DFT results

- AuAgS in C2/c: rev-vdW-DF2 formation energy from the elements -0.04 eV/atom
- C7H6FN3O4S2 in P1: r2SCAN+D3(BJ) (remark: doubtful) CBM effective mass 5.36 mₑ
- NiAlMo8Ti2 in P-1, at 9 GPa: PBEsol average volume per atom 14.3 Å^3/atom
- Ni2PtPdSi4 in P1, P1 order with 67% unlike pairs: MACE-MPA-0 (machine-learned potential) average volume per atom 13.5 Å^3/atom
- FePt2Si in Fmmm: v2-sregTM net spin moment 0.66 Bohr magnetons per atom
- ordered MgGa0.5Al1.5O4 in R3m: HSE06 lattice constant a 5.721 Å, c-axis lattice parameter 14.15 Å, crystallographic density Dx 4.065 g/cm^3, average nearest-neighbor distance ⟨dNN⟩ 1.887 Å, shortest Mg–neighbor distance in the first coordination shell 1.919 Å, maximum first-shell bond length around magnesium 2.039 Å
- Ag2InAsS4 in I-4: PBEsol formation energy from the elements -0.18 eV/atom
- monoclinic NbFeO4 in P2/c, +1% biaxial strain in the (001) plane: PBEsol average volume per atom 10.9 Å^3/atom [measured: unstrained NbFeO4 (P2/c): volume = 10.82 Å³/atom (diffraction)]
- PtPdAuGa in P4mm: PET-OMAD-S (machine-learned potential) formation energy from the elements -0.42 eV/atom
- RhLuNaSb in P-43m: PBEsol density of states within about 0.4 eV of the Fermi energy 0.352 states/eV per atom, highest Γ-point phonon frequency of the simulation cell 229.7 cm^-1, relative energy vs. F-43m ordering 122.3 meV atom⁻¹
- VBiCl6 in R-3, -1% uniaxial strain along [0001]: BEEF-vdW net spin moment 0.25 Bohr magnetons per atom
- RuTi6TeSe in P-62c: r2SCAN+SOC density of states within about 0.4 eV of the Fermi energy 0.865 states/eV per atom, relative energy vs. P-6 ordering 18.70 meV atom⁻¹
- AlCu2Ni3 in C2/m: rSCAN (remark: doubtful: it includes the strain energy of another functional's geometry) formation energy from the elements -0.23 eV/atom
- USiS in P4/nmm, +0.8% biaxial strain in the (001) plane: LDA density of states within about 0.2 eV of the Fermi energy 1.682 states/eV per atom, spin polarization near EF 52.70 %, maximum spin magnetic moment on a single atom 1.243 μ_B, energy difference ΔE with respect to the unstrained lattice 2.679 meV atom⁻¹, mean in-plane normal stress in the tension-positive convention 2.826 GPa
- MoTiNbS6 in P3m1: PBEsol+DMFT largest lasting magnetic moment of any d shell in the paramagnetic regime 0.220 μ_B, largest instantaneous d-shell moment m_inst 1.744 μ_B, QP mass enhancement 1.137
- GaAl2BN4 in Imm2: r²SCAN direction-averaged hole mass mh (harmonic mean) 1.314 mₑ
- InAg2CuBa in I4mm, +3% uniaxial strain along [001], other dimensions held: r²SCAN average nearest-neighbor distance ⟨dNN⟩ 2.854 Å, shortest Cu–neighbor distance in the first coordination shell 2.685 Å, maximum first-shell bond length around copper 2.695 Å
- Co3RuGeSi3 in R3: PBEsol lattice constant a 6.352 Å, c-axis lattice parameter 7.931 Å, crystallographic density Dx 7.814 g/cm^3, average nearest-neighbor distance ⟨dNN⟩ 2.329 Å, shortest Co–neighbor distance in the first coordination shell 2.317 Å, maximum first-shell bond length around cobalt 2.829 Å
- Y2C electride: HSE06 density of states within about 0.2 eV of the Fermi energy 0.463 states/eV per atom, mean magnitude of the group velocity on the Fermi surface 3.973 10⁵ m/s
- PdZrSi in Pnma, +3% biaxial strain in the (001) plane: r²SCAN lattice constant a 6.834 Å, lattice constant b 4.017 Å, c-axis lattice parameter 7.463 Å, crystallographic density Dx 7.319 g/cm^3, average nearest-neighbor distance ⟨dNN⟩ 2.605 Å, shortest Zr–neighbor distance in the first coordination shell 2.798 Å [measured: PdZrSi (Pnma): a = 6.59, b = 3.89, c = 7.57 Å (quoted from experiment, on the paper's own axes)]
- AlCu4Co2 in C2/m, -3% biaxial strain in the (001) plane, other dimensions held: GAM density of states within about 0.2 eV of the Fermi energy 0.722 states/eV per atom, spin polarization near EF -56.79 %, maximum spin magnetic moment on a single atom 1.342 μ_B
- Al4Pd2Mn in R-3m, spins alternating (10-11) planes: HISS density of states within about 0.4 eV of the Fermi energy 0.251 states/eV per atom, maximum spin magnetic moment on a single atom 3.968 μ_B
- BaO6Br2 in C2/c: SevenNet-0 (machine-learned potential) (remark: doubtful: it relaxed to a cell whose proportions differ from the given one's by over 8%) average volume per atom 19.7 Å^3/atom [measured: volume = 17.99 Å³/atom (diffraction)]
- VTi3N4 in Cmmm, -1.5% biaxial strain in the (001) plane: r²SCAN lattice constant a 5.847 Å, lattice constant b 8.290 Å, c-axis lattice parameter 3.007 Å, crystallographic density Dx 5.709 g/cm^3, average nearest-neighbor distance ⟨dNN⟩ 2.072 Å, shortest Ti–neighbor distance in the first coordination shell 2.072 Å